{"compound": "Ti2V2C3", "space_group": "R3m", "method": "WC", "electronic density of states near the Fermi level (within about 0.2 eV) [states/eV per atom]": 0.489}
{"compound": "MgNi5Sn", "space_group": "P4/mmm, tetragonal", "system": "using the MgPd5Sn cell parameters", "method": "HSE06", "electronic density of states near the Fermi level (within about 0.2 eV) [states/eV per atom]": 0.361, "degree of spin polarisation around EF [%]": -12.78, "maximum local spin moment [μB]": 0.946}
{"compound": "FeNi5Au2N2", "space_group": "I4/mmm", "method": "PBEsol", "electronic density of states near the Fermi level (within about 0.2 eV) [states/eV per atom]": 0.831, "degree of spin polarisation around EF [%]": -31.47, "maximum local spin moment [μB]": 2.563}
{"compound": "NiCu6Al", "space_group": "P4/mmm", "method": "WC", "electronic density of states near the Fermi level (within about 0.2 eV) [states/eV per atom]": 0.419}
{"compound": "Ge2Pb5Si3", "space_group": "Cm, monoclinic", "method": "HSE06", "electronic density of states near the Fermi level (within about 0.2 eV) [states/eV per atom]": 0.225}
{"compound": "Co2B (dicobalt boride)", "space_group": "I4/mcm, tetragonal", "system": "biaxially strained by +2.4% in the (001) plane, cell otherwise fixed", "method": "HSE06", "electronic density of states near the Fermi level (within about 0.2 eV) [states/eV per atom]": 0.274, "degree of spin polarisation around EF [%]": -12.18, "maximum local spin moment [μB]": 1.786, "experiment": "unstrained Co2B (tetragonal CuAl2-type, I4/mcm): ordered moment = 0.8 μB (for Co)"}
{"compound": "C3Si2", "space_group": "Imm2, orthorhombic", "system": "external pressure of 1 GPa", "method": "r2SCAN+rVV10", "electronic density of states near the Fermi level (within about 0.2 eV) [states/eV per atom]": 0.127}
{"compound": "YC (yttrium monocarbide)", "space_group": "F-43m, cubic", "method": "r2SCAN", "electronic density of states near the Fermi level (within about 0.2 eV) [states/eV per atom]": 1.036, "avg. Fermi velocity vF [10⁵ m/s]": 3.538, "energy per atom referenced to the Cmcm structure [meV/atom]": 431.3}
{"compound": "CrPt2", "space_group": "Immm, orthorhombic", "method": "HSE06", "remark": "not the ground state; doubtful", "electronic density of states near the Fermi level (within about 0.2 eV) [states/eV per atom]": 0.503, "avg. Fermi velocity vF [10⁵ m/s]": 5.633}
{"compound": "Br2I4NbRb2", "space_group": "I4/mmm, tetragonal", "method": "r2SCAN", "electronic density of states near the Fermi level (within about 0.2 eV) [states/eV per atom]": 0.924}
{"compound": "PdZrF6", "space_group": "R-3", "method": "PBEsol", "remark": "doubtful: it relaxed to a cell whose proportions differ from the given one's by over 8%", "electronic density of states near the Fermi level (within about 0.2 eV) [states/eV per atom]": 0.927}
{"compound": "Mo3Ta4W", "space_group": "P4/mmm, tetragonal", "method": "LDA", "electronic density of states near the Fermi level (within about 0.2 eV) [states/eV per atom]": 0.656}
{"compound": "Nb9Ta", "space_group": "P4/mmm, tetragonal", "system": "+2% isotropic strain within the (001) plane", "method": "LAK", "remark": "doubtful: the k-mesh, or the interpolation on it, may be too coarse", "electronic density of states near the Fermi level (within about 0.2 eV) [states/eV per atom]": 1.497}
{"compound": "Sc4CdCu2Zn", "space_group": "R-3m", "system": "+1.5% biaxial strain in the (0001) plane", "method": "HSEsol+SOC", "electronic density of states near the Fermi level (within about 0.2 eV) [states/eV per atom]": 0.566, "strain energy [meV/atom]": 4.934, "avg. in-plane stress (+ = tension) [GPa]": 2.771}
{"compound": "Al6CoTaW", "space_group": "P2, monoclinic", "method": "r2SCAN", "electronic density of states near the Fermi level (within about 0.2 eV) [states/eV per atom]": 0.441}
{"compound": "Al4CuTi5", "space_group": "P4/mmm, tetragonal", "method": "BEEF-vdW", "electronic density of states near the Fermi level (within about 0.2 eV) [states/eV per atom]": 0.895}
{"compound": "Hf3In3IrPd", "space_group": "P-6, hexagonal", "system": "using the Ti3IrPdIn3 cell parameters", "method": "MS-B86bl", "electronic density of states near the Fermi level (within about 0.2 eV) [states/eV per atom]": 0.469}
{"compound": "Al3Ru3TiW", "space_group": "Pmm2, orthorhombic", "method": "vdW-DF2", "electronic density of states near the Fermi level (within about 0.2 eV) [states/eV per atom]": 0.747}
{"compound": "WPd3", "space_group": "P4/mmm", "method": "PBEsol", "electronic density of states near the Fermi level (within about 0.2 eV) [states/eV per atom]": 0.777, "avg. Fermi velocity vF [10⁵ m/s]": 4.687}
{"compound": "Co3NiZr2", "space_group": "R-3m, rhombohedral", "system": "+0.75% isotropic strain within the (10-10) plane", "method": "r2SCAN+SOC", "electronic density of states near the Fermi level (within about 0.2 eV) [states/eV per atom]": 1.244}
{"compound": "Au4CaIn2", "space_group": "I4/mmm, tetragonal", "system": "-2% isotropic strain within the (100) plane", "method": "TASK", "electronic density of states near the Fermi level (within about 0.2 eV) [states/eV per atom]": 0.245}
{"compound": "Al3Ga2N3P2", "space_group": "R3m, rhombohedral", "method": "r2SCAN", "electronic density of states near the Fermi level (within about 0.2 eV) [states/eV per atom]": 0.050}
{"compound": "Co2W", "space_group": "C2/m, monoclinic", "method": "PBEsol", "electronic density of states near the Fermi level (within about 0.2 eV) [states/eV per atom]": 1.100}
{"compound": "Sn3Te4", "space_group": "R-3m, rhombohedral", "system": "+0.75% isotropic strain within the (0001) plane", "method": "rVV10", "electronic density of states near the Fermi level (within about 0.2 eV) [states/eV per atom]": 0.361, "strain energy [meV/atom]": 0.736, "avg. in-plane stress (+ = tension) [GPa]": 0.442}